Formula; Symmetry; Case; measured; Theory; Remark; Calculated band gap [eV]
(111) Mg3Cd surface; Pm-3m, #221; 7.5 Å slab; -; r2SCAN; -; 0.00
(11-20) CdHgSeTe surface; P3m1, #156; 6.8 Å slab; -; HSEsol; -; 2.02
InGaO3 II; -; -; InGaO3 (β-Ga2O3 type, C2/m): band gap = 3.3 eV (approximate); HSE06@PBE; -; 3.18
HfTiVMoO8; P2, #3; -; -; PBE; -; 0.00
Mg2Ge3O8; -; (100) thin film, thickness ≈ 10 Å, indices referred to the ordered cell, Sn substituted for the outermost Mg; -; PBE+D3(BJ); -; 3.39
(100) MoPtNi surface; Imm2, #44; 4.0 Å slab; -; PBE; -; 0.00
(10-10) La2Sn surface; P6_3/mmc, #194; 14.7 Å slab; -; PBE; -; 0.00
NiO; Fm-3m; (001) surface, 6.3 Å film; bulk NiO (rocksalt (cubic), Fm-3m): band gap = 4.3 eV; revPBE; not the ground state; 0.00
(001) B20 cobalt monosilicide surface; -; 13.2 Å slab; -; LDA; -; 0.00
Sb2Cl3I3; P31m, #157; freestanding sheet, layer count 1; -; LDA; -; 2.33
Mg3SSeTe; P3m1; -; -; HSE06@PBE; -; 2.21
(100) Rb2PtS2 surface; Immm, #71; 7.4 Å slab; -; LDA; -; 0.00
Ga4AlIn3Sb8; R3m, #160; -; -; PBE; -; 0.00
HPbOBr; Pnma, #62; -; -; r2SCAN; -; 3.60
H3OF; Pnma, #62; -; -; HSE06@PBE; -; 9.04
Rb2PdTe2; Immm; (100) surface, 8.0 Å film; -; LDA; -; 0.00